Calculated properties

1. Cu5In3 (P-6m2): GGA-PBEsol density of states within about 0.2 eV of the Fermi level 0.229 states/eV per atom
2. BaMo2O6Sr (P4/mmm): GGA-PBE (remark: doubtful) density of states within about 0.2 eV of the Fermi level 0.384 states/eV per atom
3. IrO4Rh (Cmmm), -0.8% [001] uniaxial strain: GGA-PBEsol density of states within about 0.2 eV of the Fermi level 0.503 states/eV per atom, energy relative to the unstrained cell 0.964 meV/atom, uniaxial stress, positive in tension -3.685 GPa
4. K2TiWO6 (P4/mmm): GGA-PBE density of states within about 0.2 eV of the Fermi level 0.084 states/eV per atom
5. Fe7Ru (Im-3m): r²SCAN density of states within about 0.2 eV of the Fermi level 0.813 states/eV per atom, spin polarisation near the Fermi level -51.85 %, largest spin moment on one atom 2.826 μB
6. Pd2GeSi (P21/m), +4.5% shear strain between [001] and [100]: r²SCAN density of states within about 0.2 eV of the Fermi level 0.279 states/eV per atom, energy relative to the unstrained cell 9.078 meV/atom, shear stress 4.201 GPa
7. LaHgAl3 (I4mm): r²SCAN (remark: doubtful) density of states within about 0.2 eV of the Fermi level 0.346 states/eV per atom
8. Co3Fe2 (I4/mmm): GGA-PBEsol density of states within about 0.2 eV of the Fermi level 0.738 states/eV per atom, spin polarisation near the Fermi level -60.39 %, largest spin moment on one atom 2.764 μB
9. Nb2P3Ta (Immm): revPBE density of states within about 0.2 eV of the Fermi level 0.660 states/eV per atom
10. Ag4AsSbSr (R3m), -2.4% [0001] uniaxial strain: PBE+D4 density of states within about 0.2 eV of the Fermi level 0.134 states/eV per atom, energy relative to the unstrained cell 2.772 meV/atom, uniaxial stress, positive in tension -1.781 GPa
11. HgSe2Sn (P4/mmm), at p = 1.5 GPa: r²SCAN density of states within about 0.2 eV of the Fermi level 0.232 states/eV per atom, mean Fermi velocity 8.516 10⁵ m/s
12. N3Ti2Zr (I4/mmm), +2% (001) biaxial strain: LDA (VWN) density of states within about 0.2 eV of the Fermi level 0.400 states/eV per atom
13. MoAsI (P-6m2): rev-vdW-DF2 density of states within about 0.2 eV of the Fermi level 0.964 states/eV per atom
14. MoReS4, two-dimensional crystal: WC density of states within about 0.2 eV of the Fermi level 0.494 states/eV per atom
15. niobium(III) nitride (Fm-3m), lattice fixed to that of ZrN: GGA-PBE density of states within about 0.2 eV of the Fermi level 0.561 states/eV per atom, mean Fermi velocity 7.246 10⁵ m/s, shear modulus (Hill average) 88.80 GPa, Young's modulus (Hill average) 228.3 GPa, elastic constant C11 355.3 GPa, elastic constant C12 88.11 GPa [measured: unstrained NbN (Fm-3m): shear modulus 165 GPa (Voigt average of elastic constants measured by neutron scattering), C11 608 GPa (295 K, neutron scattering), C12 134 GPa (295 K, neutron scattering); unstrained NbN (cubic, Fm-3m): Young's modulus 360 GPa (298 K)]
16. BiGaGeS4 (I-4m2): r²SCAN (remark: doubtful) density of states within about 0.2 eV of the Fermi level 0.066 states/eV per atom
17. HfNi2Si4Zr (Pm), biaxially strained by +3% in the (001) plane, cell otherwise fixed: GGA-PBE density of states within about 0.2 eV of the Fermi level 0.316 states/eV per atom
18. 1T-platinum(IV) selenide: vdW-DF-cx density of states within about 0.2 eV of the Fermi level 0.232 states/eV per atom, mean Fermi velocity 4.112 10⁵ m/s, shear modulus (Hill average) 32.70 GPa, Young's modulus (Hill average) 83.03 GPa, elastic constant C11 168.6 GPa, elastic constant C12 60.70 GPa
19. CoFeNiPt (Pmmm), -2% [010] uniaxial strain: GGA-PBEsol density of states within about 0.2 eV of the Fermi level 0.715 states/eV per atom, spin polarisation near the Fermi level -40.12 %, largest spin moment on one atom 2.831 μB, energy relative to the unstrained cell 2.621 meV/atom, uniaxial stress, positive in tension -3.359 GPa
20. Cs2F6NiTl (Fm-3m), at p = 10 GPa: LDA density of states within about 0.2 eV of the Fermi level 0.157 states/eV per atom, spin polarisation near the Fermi level 99.42 %, largest spin moment on one atom 0.967 μB
21. BrMgN3Zr2 (P4/mmm): r²SCAN density of states within about 0.2 eV of the Fermi level 0.160 states/eV per atom, shear modulus (Hill average) 70.56 GPa, Young's modulus (Hill average) 182.6 GPa, elastic constant C11 353.4 GPa, elastic constant C12 85.73 GPa, elastic constant C13 50.57 GPa
22. Co3Fe4Ni (P4/mmm): LAK density of states within about 0.2 eV of the Fermi level 0.664 states/eV per atom, spin polarisation near the Fermi level -60.32 %, largest spin moment on one atom 3.128 μB
23. CoNbS4 (P-6m2): LDA density of states within about 0.2 eV of the Fermi level 0.763 states/eV per atom
24. NbVN2 (P3m1), +1% biaxial strain in the (0001) plane: AM05 density of states within about 0.2 eV of the Fermi level 0.405 states/eV per atom
25. AgCuNi4Sn2 (R-3m), biaxially strained by +1.5% in the (10-10) plane, cell otherwise fixed: GGA-PBEsol density of states within about 0.2 eV of the Fermi level 0.602 states/eV per atom
26. AuCu3-type In3Sc (Pm-3m): AM05 density of states within about 0.2 eV of the Fermi level 0.494 states/eV per atom, shear modulus (Hill average) 28.29 GPa, Young's modulus (Hill average) 73.99 GPa, elastic constant C11 102.1 GPa, elastic constant C12 45.11 GPa, elastic constant C44 28.15 GPa
27. W2PtNi (Pmmm), +1.5% biaxial strain in the (001) plane: r²SCAN density of states within about 0.2 eV of the Fermi level 0.734 states/eV per atom, mean Fermi velocity 3.793 10⁵ m/s, mean in-plane stress, positive in tension 8.875 GPa
28. Cu2Pt (P-3m1): WC density of states within about 0.2 eV of the Fermi level 0.363 states/eV per atom, mean Fermi velocity 8.127 10⁵ m/s
29. rock-salt LaS (Fm-3m): AM05 density of states within about 0.2 eV of the Fermi level 0.545 states/eV per atom, mean Fermi velocity 7.252 10⁵ m/s, shear modulus (Hill average) 43.26 GPa, Young's modulus (Hill average) 111.5 GPa, elastic constant C11 214.1 GPa, elastic constant C12 24.66 GPa
30. Nb4P5Ta (C2/m): GGA-PBEsol density of states within about 0.2 eV of the Fermi level 0.614 states/eV per atom
31. Ge2S5Sb2 (P-3m1), lattice fixed to that of Ge2Ga2S5: LDA (remark: doubtful) density of states within about 0.2 eV of the Fermi level 0.076 states/eV per atom
32. FePd (R-3m): GGA-PBE density of states within about 0.2 eV of the Fermi level 0.831 states/eV per atom, mean Fermi velocity 3.953 10⁵ m/s, spin polarisation near the Fermi level -67.70 %, largest spin moment on one atom 2.867 μB [measured: FePd (CuAu (L1_0) type, ordered, P4/mmm): ordered moment 2.9 μB (for Fe, extrapolated to 0 K, neutron diffraction and magnetization)]